Calculated properties

DFT (PBEsol) gives lanthanum manganese oxide (La3Mn2O7) (I4/mmm, no. 139) (remark: doubtful) an E_form of -2.76 eV per atom. r2SCAN meta-GGA predicts that spinel GeFe2O4 (-3% biaxial strain parallel to (111)) has a D(E) averaged from about 0.4 eV below to about 0.4 eV above E_F of 0.291 states/eV per atom, a spin polarization near the Fermi level of -99.09 %, a highest spin magnetic moment among all atomic sites of 3.691 μ_B, a strain energy of 5.872 meV/atom and a mean biaxial stress (tension positive) of -5.404 GPa. Experiment gives unstrained GeFe2O4 (Fd-3m) an ordered moment of 4.05 μB (for Fe, 1.8 K, neutron powder diffraction). r2SCAN meta-GGA predicts that Ti6Mo7 intermetallic (R-3m, no. 166) has a D(E) averaged from about 0.4 eV below to about 0.4 eV above E_F of 0.898 states/eV per atom. DFT-LDA predicts that NaHCl2 (Pnnm) (+1.5% uniaxial strain along [010]) has a hole effective mass m_h* harmonically averaged over directions of 1.369 m₀. MVS gives Mn4Fe3Al intermetallic (Immm, no. 71) a D(E) averaged from about 0.2 eV below to about 0.2 eV above E_F of 0.982 states/eV per atom, a spin polarization near the Fermi level of 18.26 % and a highest spin magnetic moment among all atomic sites of 2.946 μ_B. r2SCAN meta-GGA gives scandium cobalt titanium silicide (ScCoTiSi2) (C2/m, no. 12) (+3% biaxial strain parallel to (100)) a D(E) averaged from about 0.2 eV below to about 0.2 eV above E_F of 0.613 states/eV per atom, a strain energy of 22.55 meV/atom and a mean biaxial stress (tension positive) of 7.955 GPa. r2SCAN meta-GGA predicts that V2Co intermetallic (P-3m1, no. 164) (remark: doubtful) has a D(E) averaged from about 0.2 eV below to about 0.2 eV above E_F of 0.916 states/eV per atom, a spin polarization near the Fermi level of 59.84 % and a highest spin magnetic moment among all atomic sites of 1.310 μ_B. DFT (PBEsol) predicts that InScN2 (P-3m1) (remark: doubtful) has a hole effective mass m_h* harmonically averaged over directions of 0.251 m₀. PET-OMat-S (machine-learned potential) gives yttrium manganese osmium silicide (Y2Mn3OsSi4) (P-4m2, no. 115) an atomic volume of 16.0 Å^3/atom. r2SCAN meta-GGA predicts that CaGaIn intermetallic (P6_3/mmc, no. 194) (remark: doubtful: it relaxed to a cell whose proportions differ from the given one's by over 8%) has a D(E) averaged from about 0.4 eV below to about 0.4 eV above E_F of 0.398 states/eV per atom. HSE06 hybrid DFT gives Zn2Cd2SSe2Te (Amm2) a strong optical absorption onset E_onset at 10 μm⁻¹ of 3.412 eV, a spectral reflectance at 589 nm of 19.18 %, a n at 589 nm of 2.549, an imaginary part of the refractive index at 589 nm of 0.145, a n at 193 nm of 2.446 and an imaginary part of the refractive index at 193 nm of 2.079. HISS predicts that manganese silicide (Mn3Si) (P6_3/mmc, no. 194) (remark: not the ground state) has a D(E) averaged from about 0.2 eV below to about 0.2 eV above E_F of 0.328 states/eV per atom, a spin polarization near the Fermi level of -11.52 % and a highest spin magnetic moment among all atomic sites of 3.489 μ_B. As measured, Mn3Si (DO3, Fm-3m) has an ordered moment of 0.19 μB (for Mn, A,C site). DFT (PBEsol) gives ScIn2Ga2N5 (Immm) an atomic volume of 11.1 Å^3/atom. r2SCAN meta-GGA gives Al4B3P7 (Imm2) a longitudinal wave velocity of the polycrystalline aggregate of 9.143 km s⁻¹, a transverse elastic wave velocity in the polycrystal of 5.475 km s⁻¹ and a θ_D from elastic constants of 710.2 K. PET-OMat-S (machine-learned potential) gives calcium magnesium gold silicide (CaMgAu2Si2) (P-3m1, no. 164) an atomic volume of 19.4 Å^3/atom. HSE06 hybrid DFT gives ordered MgS0.25Se0.5Te0.25 (C2, no. 5) a calculated bandgap energy of 3.23 eV. vdW-DF2 gives CdHg2ZnTe4 (R3m) an atomic volume of 38.4 Å^3/atom. MACE-MPA-0 (machine-learned potential) predicts that Mn3Co4 intermetallic (I4/mmm, no. 139) has an atomic volume of 11.8 Å^3/atom. rVV10 predicts that CH4N2Se (P-42_1m, no. 113) (under biaxial strain of +3% in the (001) plane, other dimensions fixed) has a calculated minimum direct band gap of 3.361 eV. vdW-DF-C09 predicts that V3CoGaTe8 (R3m) (remark: doubtful: the cell's symmetry or starting geometry may have kept it from a lower structure) has a D(E) averaged from about 0.4 eV below to about 0.4 eV above E_F of 0.517 states/eV per atom, a spin polarization near the Fermi level of 26.37 % and a highest spin magnetic moment among all atomic sites of 1.483 μ_B. vdW-DF2 predicts that Pt2PdFe9 intermetallic (P4/mmm, no. 123) has a magnetic moment per atom of 1.88 Bohr magnetons per atom. DFT (PBEsol) gives Hf5Ga2B3 (R-3m) an E_form of -0.46 eV per atom. DFT (PBEsol) predicts that ordered In0.6Al0.4Sb0.6As0.4 (Cm, no. 8) has an atomic volume of 29.5 Å^3/atom. DFT (PBEsol) predicts that ordered Cd0.5Zn0.5Te (P3m1, no. 156) has an atomic volume of 31.0 Å^3/atom.